Calculated properties

## weberite-type Na₂NiGaF₇
r2SCAN+U results
maximum magnetic moment on an individual atom: 1.74 μ_B
magnetic polarization J: 0.00 T
FM stabilisation energy against the most favourable competing order: -6 meV per magnetic atom

## CoPO4 (space group Cmcm)
r2SCAN+U results
maximum magnetic moment on an individual atom: 2.99 μ_B
magnetic polarization J: 0.00 T
FM stabilisation energy against the most favourable competing order: -31 meV per magnetic atom
experimental value: CoPO4 (Pnma): ordered moment = 3.1 μB (for Co, neutron powder diffraction)